Computed values

DFT (PBEsol) predicts that CdHgZr2S6 [R32, rhombohedral] (under biaxial strain of -1.6% in the (0001) plane) has a computed band gap E_g of 0.8 eV.

WC predicts that ordered ZnSe0.5Te0.5 [P3m1, trigonal] has a computed band gap E_g of 0.3 eV. Experiment gives ZnSe0.5Te0.5 (alloy, F-43m) a band gap of 2.12 eV.

DFT (LDA) gives W2S3Se [P3m1] (on the lattice of Ge2S3Se) a near-Fermi-level density of states (DOS, window half-width ≈ 0.4 eV) of 0.486 states/eV per atom.

DFT (PBEsol) predicts that Co5Pd2 [C2/m, monoclinic] (under biaxial strain of +3% in the (100) plane) (remark: doubtful) has an energy relative to the unstrained structure of 22.90 meV atom⁻¹.

DFT (PBEsol) gives ordered Zr0.5Ti0.5N [P4/mmm, tetragonal] (remark: doubtful: it includes the strain energy of another functional's geometry) a relative energy vs. the P3m1 polymorph of 34.44 meV atom⁻¹.

DFT (PBE) gives IrPtO4 [Cmmm, orthorhombic] (+2% axial strain in the [100] direction) a near-Fermi-level density of states (DOS, window half-width ≈ 0.2 eV) of 0.731 states/eV per atom, an energy relative to the unstrained structure of 4.682 meV atom⁻¹ and a uniaxial normal stress (compression negative) of 6.660 GPa.

GFN1-xTB (tight binding) predicts that ZrSi5C6 [P3m1, trigonal] (remark: without LO-TO splitting) has an ω_max(Γ) of 831 1/cm.

DFT (PBEsol) gives TiO2 [P42/nmc] a ρ_calc of 4.569 g/cm³, a mean nearest-neighbour distance of 1.887 Å, a unit cell dimension a of 3.363 Å, a c-axis lattice parameter of 5.133 Å and a mean distance between the titanium site and the 4 closest atoms of 1.887 Å. In experiments on TiO2 (rutile, P42/mnm), the density is 4.2 g/cm³.

DFT (LDA) gives a sheet of GaSbSeTe2 (remark: doubtful) a work function of 5.4 eV.

DFT (r2SCAN) predicts that AuAg2Bi2 [Cmce, orthorhombic] has a unit cell dimension a of 10.83 Å, a cell parameter along the b axis of 8.748 Å, a c-axis lattice parameter of 4.972 Å, a ρ_calc of 11.71 g/cm³, a mean nearest-neighbour distance of 2.928 Å and a minimum first-shell distance around Ag of 2.863 Å.

PET-OMat-S (machine-learned potential) predicts that CoPt2Cu2 [R3m] (+3% uniaxial strain along [11-20]) has an energy relative to the unstrained structure of 7.639 meV atom⁻¹ and a uniaxial normal stress (compression negative) of 5.712 GPa.

DFT (PBE) predicts that Cu6TaNbS8 [P-42m] has a computed band gap E_g of 1.8 eV.

DFT (PBEsol) gives In5NAs4 [R3m, rhombohedral] ([0001], [1-100] shear strain component = +6.75%) a near-Fermi-level density of states (DOS, window half-width ≈ 0.2 eV) of 0.092 states/eV per atom.

DFT (LDA) predicts that SnZnO2 [P4mm] has a computed min. direct gap of 1.761 eV.

DFT (PBEsol) predicts that NbRuCoAg [Pmmm, orthorhombic] has a unit cell dimension a of 3.578 Å, a cell parameter along the b axis of 3.881 Å, a c-axis lattice parameter of 4.059 Å, a ρ_calc of 10.63 g/cm³ and a mean nearest-neighbour distance of 2.639 Å.

DFT (LDA) gives CsCl-type ZrRu (under biaxial strain of -2.4% in the (001) plane) a near-Fermi-level density of states (DOS, window half-width ≈ 0.2 eV) of 0.357 states/eV per atom, a ⟨v_F⟩ of 6.833 10⁵ m/s, an energy relative to the unstrained structure of 24.68 meV atom⁻¹ and an average in-plane stress (tensile positive) of -10.36 GPa.

DFT (r2SCAN) gives YSc4N5 [Immm, orthorhombic] ([100], [010] shear strain component = +1.5%) a mean nearest-neighbour distance of 2.256 Å, a minimum first-shell distance around N of 2.237 Å and a longest N–neighbour distance in the first coordination sphere of 2.374 Å.

MACE-MPA-0+D3(BJ) (machine-learned potential) gives Cu2WS2Se2 [Fmm2, orthorhombic] (P = 2 GPa) an atomic volume of 21 Å3/atom.

MACE-MPA-0+D3(BJ) (machine-learned potential) gives Bi3GaO6 [R3, rhombohedral] a formation energy of -1.5 eV atom⁻¹.

DFT (PBE) predicts that ordered Sn0.25Si0.75O2 [C2, monoclinic] has a static ε_r of 5.

DFT (PBEsol) predicts that YMg2 [Fd-3m] has a formation energy of -0.1 eV atom⁻¹. In experiments on YMg2 (P63/mmc), the formation enthalpy is -36.01 kJ/mol, or -0.1244 eV/atom (calorimetry).

DFT (PBE) predicts that HfCrN2 [P3m1, trigonal] (at the lattice parameters of HfWN2) has a total magnetic moment per atom of 0.6 Bohr magnetons per atom.

DFT (PBE) predicts that C14 Laves phase TiFe2 has a near-Fermi-level density of states (DOS, window half-width ≈ 0.4 eV) of 1.134 states/eV per atom, a spin polarization near the Fermi level of -7.18 % and a largest atomic spin magnetic moment of 1.677 μ_B. In experiments on TiFe2 (P63/mmc), the ordered moment is 1.4 μB (for Fe, the largest, on the 6h site, at 4 K).

AM05 gives Ga2CS [R3m, rhombohedral] (-1% axial strain in the [0001] direction) a computed band gap E_g of 0.9 eV.

hybrid DFT (HSE06) predicts that ZnIn2Se4 [I-4] (+2.25% biaxial strain in the (001) plane) has a computed min. direct gap of 1.906 eV. As measured, unstrained ZnIn2Se4 (thiogallate, I-4) has a smallest direct gap of 1.82 eV (300 K, optical).

PET-MAD-S 1.6 (machine-learned potential) gives Ga5AlSb6 [C222, orthorhombic] ((001) in-plane biaxial strain of -4.5%, no out-of-plane cell relaxation) an energy relative to the unstrained structure of 45.21 meV atom⁻¹ and an average in-plane stress (tensile positive) of -6.183 GPa.

DFT (PBEsol) gives Ga2Al2P3As [Pm, monoclinic] ((100) in-plane biaxial strain of +3.6%, no out-of-plane cell relaxation) (remark: without LO-TO splitting) an ω_max(Γ) of 387 1/cm.

DFT (PBEsol) gives Li3AgCl4 [R-3m, rhombohedral] an atomic volume of 17 Å3/atom.

DFT (PBEsol) predicts that AgLaNCl [R3m] (+1% biaxial strain in the (0001) plane) has an energy relative to the unstrained structure of 1.548 meV atom⁻¹ and an average in-plane stress (tensile positive) of 1.340 GPa.

rev-vdW-DF2 predicts that NbGaC2 [P-3m1] (remark: doubtful: it includes the strain energy of another functional's geometry) has a formation energy of 0.3 eV atom⁻¹.

DFT (PBEsol) gives Zr4Al3C6 [P6_3/mmc, hexagonal] an atomic volume of 12 Å3/atom.

rev-vdW-DF2 predicts that ordered Cd0.5Mg0.5S [P-6m2, hexagonal] has an atomic volume of 27 Å3/atom.